With DFT (LDA), we obtain for MoB4 (R-3m) a volume per atom of 8.0 A^3/atom. With DFT (r2SCAN), we obtain for hexagonal GaTiTe2 (P63/mmc, No. 194) a K_0 of 38 GPa. With DFT (r2SCAN), we obtain for interstitial H (H(i)) in rhombohedral Lu21In6HfN28 (R-3, No. 148) a binding energy (BE) of one additional H atom of -1.12 eV, an effective volume of one added hydrogen atom of 4.0 Å³ and a ΔM_tot of the cell on adding one H atom of 0.00 μB. With r2SCAN+rVV10, we obtain for rhombohedral SiNF (R3m, No. 160) a volume per atom of 11.3 A^3/atom. Calculations on monoclinic Sc7Te10 (P21/m, No. 11) with r2SCAN+rVV10 yield a magnetic moment of 0.00 μB per atom. Calculations on orthorhombic ZrNb2C2 (Immm, No. 71) with phonons alone in r2SCAN, at 300 K yield an electron mean free path λ at 300 K (r2SCAN) of 10.4 nm. With DFT (r2SCAN), we obtain for orthorhombic TaFeAl (Cmcm, No. 63) a volumetric mass density of 10.18 g cm⁻³, an energy relative to the most stable decomposition products of 7 meV atom⁻¹, a cohesive energy per atom of 5.71 eV atom⁻¹ and a density of states at the Fermi energy of 0.59 per eV per atom. Calculations on orthorhombic BiSbO3 (Imma, No. 74) with DFT (r2SCAN) yield a modulus of elasticity in shear of 16 GPa and an elastic modulus of 39 GPa. Calculations on a rhombohedral SrAcS2(10-14) slab (R-3m, No. 166) with DFT (r2SCAN) yield a work function φ of 1.66 eV. Calculations on the (021) surface of Ru4SnGe2Si (P1) with DFT (r2SCAN) yield a surface energy γ of 1.71 J/m². With DFT (r2SCAN), we obtain for Y3Hf2N5 (C2/m) a K_0 of 211 GPa. Calculations on an orthorhombic KNiIn4(112) slab (Cmcm, No. 63) (spin-restricted) with DFT (r2SCAN) yield a surface energy γ of 0.56 J/m². With DD-r2SCANH with spin-orbit coupling, we obtain for Mo3S8 (P3m1) a computed band gap E_g of 1.91 eV. With OFR2, we obtain for monoclinic Pd3PtSb4 (P2/m, No. 10) a computed band gap E_g of 0.00 eV. With a learned potential, on slabs that it relaxed and DFT didn't, we obtain for triclinic NaLiZnB2O5 (P-1, No. 2) a Wulff-averaged surface energy from slabs optimized by a machine learning interatomic potential without DFT relaxation of 0.42 J/m², a percentage area of the dominant form in the equilibrium habit, from slabs optimised with a machine-learned interatomic potential and not DFT of 49 %, a flatness of the Wulff polyhedron based on surface slabs relaxed only with a machine-learned force field of 1.7, a Wulff shape elongation (MLIP-relaxed slabs, no DFT relaxation) of 1.49 and a Wulff shape sphericity (MLIP-relaxed slabs, no DFT relaxation) of 0.78. Calculations on hexagonal SrBeSi (P63/mmc, No. 194) with r2SCAN+rVV10 yield a volume per atom of 21.5 A^3/atom. Calculations on monoclinic Mo2SbS2 (P21/m, No. 11) with DFT (r2SCAN) yield a K_0 of 86 GPa. Calculations on BaTi2O5 (C2) with DFT (r2SCAN) yield a volume per atom of 12.8 A^3/atom. Experimentally, it has a volume of 12.70 Å³/atom (293 K, diffraction). With DFT (r2SCAN), we obtain for Ti3VRe2O (Fd-3m) a K_0 of 229 GPa. With r2SCAN+U, we obtain for orthorhombic CoOF (Pmn21, No. 31) a K_0 of 165 GPa. Calculations on a rhombohedral In4AlAs5(11-23) slab (R3m, No. 160) with r2SCAN+rVV10 (remark: may be polar) yield a surface energy γ of 0.85 J/m². With RPBE, we obtain for a triclinic Cu12AsSe5(001) slab (P1, No. 1) (slab: large) (remark: relaxed again to a c axis 6% longer than its try's) a H adsorption energy (RPBE) of 0.49 eV, a RPBE E_ad(CO) of -0.29 eV and a RPBE adsorption energy of H relative to that of CO of 0.78 eV. Calculations on tetragonal TiTaVO6 (P42nm, No. 102) with r2SCAN+U yield a computed lowest direct bandgap of 1.34 eV. Calculations on tetragonal Ba3Cu2In2O5Se2 (I4/mmm, No. 139) with hybrid DFT (HSE06) yield a computed band gap E_g of 0.98 eV. As measured, it has a band gap of 1.32 eV (powder, diffuse reflectance).